DFT results

| formula | symmetry | case | observed | method | result |
|---|---|---|---|---|---|
| hexagonal zinc telluride | P6₃mc | under biaxial strain of -0.8% in the (101̄0) plane | unstrained ZnTe (F-43m): electron mass 0.13 m_e | GGA-PBEsol | electron band mass 0.09 m_e |
| Ba₄CuAuSb₂ | P4/mmm | in the unit cell of Ba₄CuAuAs₂ | - | rSCAN | calculated E_gap 0.52 eV |
| TiSiC2 | P63mc | +1.5% uniaxial strain along [11-20], other dimensions held | - | GGA-PBEsol | reciprocal of the direction-averaged inverse hole effective mass 1.528 m_e |
| tantalum monophosphide | Fm3̄m | - | - | GGA-PBEsol | volume per atom 15.7 Å^3/atom |
| Ni₃In₂Te₂ | C2/m | under biaxial strain of +0.5% in the (100) plane | - | r²SCAN | distance from In to its farthest first-shell neighbor 2.689 Å; strain perpendicular to the (100) plane -0.537 % |
| Sc3Pd4Zn2 | C2/m | - | - | r²SCAN | formation enthalpy -0.79 eV atom⁻¹ |
| zinc monoxide | F4̄3m | [110]–[001] shear strain: +2.25% | unstrained ZnO (zinc blende, F-43m): band gap 3.27 eV | PBEsol+D3 | calculated E_gap 0.79 eV |
| Co₃Si | P6₃/mmc | +2% strain applied along the [0001] axis | - | PET-OMAD-S (machine-learned potential) | volume per atom 10.2 Å^3/atom |
| Sr₆AsP₂At₃ | C2/m | ordered C2/m structure with 33% unlike-atom pairs | - | r²SCAN | energy relative to the C2/m ordering with 67% unlike pairs 0.333 meV atom⁻¹ |
| TaAu3 | P-6m2 | - | - | DFT-LDA | volume per atom 16.6 Å^3/atom |
| chalcopyrite zinc tin antimonide | - | under biaxial strain of -1% in the (110) plane | - | GGA-PBEsol | volume per atom 30.6 Å^3/atom |
| B₇As₃Bi₄ | R3m | - | - | PET-OMAD-S (machine-learned potential) | second-order elastic constant C44 55.31 GPa; VRH Poisson's ratio 0.228; aggregate compressional wave velocity VP 4.848 km s⁻¹; polycrystalline transverse sound velocity 2.877 km s⁻¹; elastic-constant Debye temperature TD 367.0 K |
| Na₂InGaSe₄ | I4̄ | - | - | GGA-PBEsol | min. optical phonon freq. at Γ (imag. as negative) 47.53 cm^-1; average ε∞ 5.543; orientationally averaged refractive index in the long-wavelength limit 2.354 |
| Mo₅RhPt₂ | P3m1 | - | - | GGA-PBEsol | volume per atom 15.1 Å^3/atom |
| Nb₄Al | Fmmm | -0.75% strain applied along the [001] axis | - | DFT-LDA | calculated E_gap 0.00 eV |
| Hg₂Zn₂STe₃ | Pmmm | in the unit cell of Hg₂Sn₂STe₃ | - | optB88-vdW | density of states within about 0.2 eV of the Fermi energy 0.428 states/eV per atom |
| Zr₂TiSe₃Te₃ | P3m1 | at 1.5 GPa | - | HSE03 | calculated E_gap 0.00 eV |
| carbon dioxide | R3̄c | at 1 GPa | - | r2SCAN+D3(BJ) | calculated E_gap 7.33 eV |
| BaCa₃S₄ | Cmmm | in the unit cell of SrCa₃S₄ | - | HSE | calculated E_gap 3.06 eV |
| VZnGa | P6₃/mmc | at 3 GPa | - | GGA-PBEsol | unit cell dimension a 4.161 Å; length of lattice vector c 5.418 Å; calculated density 7.607 g/cm³; mean nearest-neighbor separation 2.504 Å; shortest Zn–neighbor distance in the first coordination shell 2.402 Å; distance from Zn to its farthest first-shell neighbor 2.758 Å |
| SbPOCl₈ | Pnma | at 1.5 GPa | SbPOCl8 (Pnma) at ambient pressure: volume 26.86 Å³/atom (diffraction) | HSE06+D3(BJ) | volume per atom 23.5 Å^3/atom |
| Ti₂CoMg | F4̄3m | - | - | PET-OMat-S (machine-learned potential) | formation enthalpy 0.10 eV atom⁻¹ |
| Mo6SnSi | P4/mmm | - | - | PET-MAD-S 1.6 (machine-learned potential) | arithmetic mean of the Voigt and Reuss shear moduli 62.89 GPa; Hill Young's modulus EH 171.3 GPa; second-order elastic constant C11 284.3 GPa; second-order elastic constant C12 170.8 GPa; second-order elastic constant C13 163.3 GPa; second-order elastic constant C33 296.6 GPa |
| Ca2Mg3Cu2 | C2/m | - | - | GGA-PBEsol | formation enthalpy -0.11 eV atom⁻¹ |
| Cd₆SSe₂Te₃ | Pm | - | - | Stillinger-Weber (force field) | min. optical phonon freq. at Γ (imag. as negative) 51.62 cm^-1 |
| Zr₃In₂S₆ | C2/m | - | - | GGA-PBEsol | formation enthalpy -1.30 eV atom⁻¹ |
| ScInGaTiO6 | R3 | - | - | mBEEF | net magnetic moment μ 0.10 μB per atom |
| Sc₆AsN₅ | P31m | - | - | GGA-PBEsol | bulk elastic modulus 118 GPa |
| Li₄RhAg₃ | R3̄m | - | - | PET-MAD-S 1.6 (machine-learned potential) | formation enthalpy -0.14 eV atom⁻¹ |
| wurtzite magnesium selenide | - | -2.25% axial strain along [112̄0] at fixed cross-section | - | GLLB-SC | reciprocal of the direction-averaged inverse hole effective mass 0.689 m_e |
| Mg₈Pt₄Pd₂ZnAu | P2/m | - | - | PET-MAD-S 1.6 (machine-learned potential) | arithmetic mean of the Voigt and Reuss shear moduli 24.54 GPa; Hill Young's modulus EH 67.80 GPa; VRH Poisson's ratio 0.382; aggregate compressional wave velocity VP 3.686 km s⁻¹; polycrystalline transverse sound velocity 1.613 km s⁻¹; elastic-constant Debye temperature TD 215.4 K |
| Cs₂KHTe₂O₈ | C2/m | - | - | GGA-PBEsol | formation enthalpy -1.30 eV atom⁻¹ |